First-principles data

PBEsol gives orthorhombic RhNi6Cu5 (Immm, #71) a density of states within about 0.4 eV of the Fermi level of 1.340 states/eV per atom, a spin polarisation near the Fermi level of -21.54 % and a largest spin moment on one atom of 0.317 μB.
PBEsol predicts that tetragonal CrAu2Ni (I-4m2, #119) (-3.6% [110] uniaxial strain) has a density of states within about 0.4 eV of the Fermi level of 0.869 states/eV per atom, a largest spin moment on one atom of 3.123 μB and a uniaxial stress, positive in tension of -9.885 GPa.
r2SCAN+D3(BJ) gives ZrTi2SnSe8 (P2) a density of states within about 0.4 eV of the Fermi level of 0.195 states/eV per atom.
MVS gives PuRu2Si2 (Fmmm) (remark: not the ground state) a density of states within about 0.4 eV of the Fermi level of 0.585 states/eV per atom and a largest spin moment on one atom of 4.854 μB.
BEEF-vdW predicts that Cr3Mg4Al4 (Cm) (on the lattice of Cr3Al4In4) has a density of states within about 0.4 eV of the Fermi level of 0.549 states/eV per atom, a spin polarisation near the Fermi level of -31.90 % and a largest spin moment on one atom of 3.435 μB.
SCAN gives B13P2 (R-3m) a density of states within about 0.4 eV of the Fermi level of 0.194 states/eV per atom.
r2SCAN-L predicts that Nb3MoSe2Te6 (P3m1) (-1.5% uniaxial strain along [1-100]) has a density of states within about 0.4 eV of the Fermi level of 0.682 states/eV per atom.
WC gives CrPt (P4/mmm) a density of states within about 0.4 eV of the Fermi level of 0.918 states/eV per atom and a largest spin moment on one atom of 1.815 μB. In experiments on CrPt (CuAuI type, P4/mmm), the ordered moment is 2.24 μB (for Cr, 300 K, atomically ordered).
PBEsol predicts that tetragonal ScCo2Sn (P4/mmm, #123) (P4/mmm atomic arrangement with 33% mixed pairs) has a density of states within about 0.4 eV of the Fermi level of 0.650 states/eV per atom, a spin polarisation near the Fermi level of 2.16 %, a magnetocrystalline anisotropy (positive for an easy axis) of -0.011 meV/atom, a magnetocrystalline anisotropy per volume (positive for an easy axis) of -0.115 MJ/m³, an orbital moment of the most magnetic element of 0.028 μB and an energy relative to the Fm-3m order of 194.6 meV/atom.
PBEsol predicts that orthorhombic La3Rh4Sn4 (Immm, #71) (keeping the La3Rh4Ge4 lattice) has a density of states within about 0.4 eV of the Fermi level of 0.593 states/eV per atom.
PBEsol predicts that rhombohedral Ta8NiC4S8 (R-3m, #166) (biaxially strained by +1% in the (0001) plane) has a density of states within about 0.4 eV of the Fermi level of 0.337 states/eV per atom, a spin polarisation near the Fermi level of -8.43 %, a largest spin moment on one atom of 0.560 μB, an energy relative to the unstrained cell of 2.949 meV/atom and a mean in-plane stress, positive in tension of 3.182 GPa.
BLYP gives orthorhombic Ta5WMo6 (Immm, #71) a density of states within about 0.4 eV of the Fermi level of 0.609 states/eV per atom.
r2SCAN predicts that tetragonal UFe2Ge2 (I4/mmm, #139) (remark: doubtful) has a density of states within about 0.4 eV of the Fermi level of 0.800 states/eV per atom, a spin polarisation near the Fermi level of -57.34 % and a largest spin moment on one atom of 2.751 μB.
OFR2 gives monoclinic MnRh2TeO8 (P2/m, #10) a density of states within about 0.4 eV of the Fermi level of 0.382 states/eV per atom, a spin polarisation near the Fermi level of 6.42 % and a largest spin moment on one atom of 2.718 μB.
r2SCAN predicts that trigonal CoPdAu2In (P3m1, #156) (-1% [0001] uniaxial strain) has a density of states within about 0.4 eV of the Fermi level of 0.465 states/eV per atom, a largest spin moment on one atom of 2.142 μB, an energy relative to the unstrained cell of 0.656 meV/atom and a uniaxial stress, positive in tension of -1.366 GPa.
HSE06 predicts that rhombohedral Mg2GdPt9 (R-3m, #166) (keeping the Mg2GdNi9 lattice) has a density of states within about 0.4 eV of the Fermi level of 0.364 states/eV per atom, a spin polarisation near the Fermi level of 1.04 % and a largest spin moment on one atom of 6.875 μB.
BLYP predicts that Ti6O (P-31c) has a density of states within about 0.4 eV of the Fermi level of 0.882 states/eV per atom.
MGGAC gives Hf3NbO8 (Cmmm) a density of states within about 0.4 eV of the Fermi level of 0.409 states/eV per atom.
LDA predicts that monoclinic TiSn3SSe7 (Pm, #6) (biaxially strained by -2.4% in the (001) plane) has a density of states within about 0.4 eV of the Fermi level of 0.284 states/eV per atom.
mBEEF predicts that orthorhombic Ag2CrSe2F (Pmmn, #59) (without spin polarization) has a density of states within about 0.4 eV of the Fermi level of 0.759 states/eV per atom.
PBEsol gives Ti2NbSn (P42/mmc) a density of states within about 0.4 eV of the Fermi level of 1.396 states/eV per atom, a spin polarisation near the Fermi level of 0.37 %, a highest zone-centre vibration of the computed cell of 299.2 cm⁻¹ and a largest spin moment on one atom of 0.102 μB.
optPBE-vdW gives HfZrV4 (Cm) (on the lattice of ZrTaV4) a density of states within about 0.4 eV of the Fermi level of 1.622 states/eV per atom.
MS-B86bl gives tetragonal Pb2CdSnTe4 (I4/mmm, #139) (remark: doubtful) a density of states within about 0.4 eV of the Fermi level of 0.174 states/eV per atom.
LDA predicts that rhombohedral MnIr3O8 (R-3m, #166) has a density of states within about 0.4 eV of the Fermi level of 0.699 states/eV per atom, a spin polarisation near the Fermi level of 1.25 % and a largest spin moment on one atom of 2.525 μB.
LDA predicts that monoclinic Ge4Si5C3 (Cm, #8) (at a pressure of 4 GPa) has a density of states within about 0.4 eV of the Fermi level of 0.298 states/eV per atom.
PBEsol predicts that Nb3VAu2 (Pm) has a density of states within about 0.4 eV of the Fermi level of 0.703 states/eV per atom.
PBEsol gives triclinic Y2Ag2MgGa2 (P1, #1) (Cm-ordered) a density of states within about 0.4 eV of the Fermi level of 0.571 states/eV per atom and an energy relative to the C2/m order of 36.10 meV/atom.
HSE06 gives tetragonal AgZn5 (I4/mcm, #140) a density of states within about 0.4 eV of the Fermi level of 0.243 states/eV per atom.
HSE06 gives orthorhombic MnFeIn (Pnma, #62) (remark: doubtful: it relaxed to a cell whose proportions differ from the given one's by over 8%) a density of states within about 0.4 eV of the Fermi level of 0.382 states/eV per atom, a spin polarisation near the Fermi level of -30.61 % and a largest spin moment on one atom of 4.288 μB.
HSE06 gives monoclinic VAu4 (C2/m, #12) (biaxially strained by +1% in the (100) plane) a density of states within about 0.4 eV of the Fermi level of 0.231 states/eV per atom, a largest spin moment on one atom of 2.565 μB, an energy relative to the unstrained cell of 1.393 meV/atom and a mean in-plane stress, positive in tension of 1.398 GPa. Experimentally, unstrained VAu4 (I4/m) has an ordered moment of 1 μB (for V, pulsed-field magnetization).
PBEsol predicts that rhombohedral Sn3CuNi2 (R-3c, #167) (keeping the Sn3CuAg2 lattice) has a density of states within about 0.4 eV of the Fermi level of 0.624 states/eV per atom, a shear modulus (Hill average) of 24.80 GPa, a Young's modulus (Hill average) of 59.02 GPa, an elastic constant C11 of 59.24 GPa, an elastic constant C12 of 15.52 GPa and an elastic constant C13 of 18.01 GPa.
r2SCAN gives orthorhombic LiCa5Hg5Sn (Imm2, #44) a density of states within about 0.4 eV of the Fermi level of 0.474 states/eV per atom.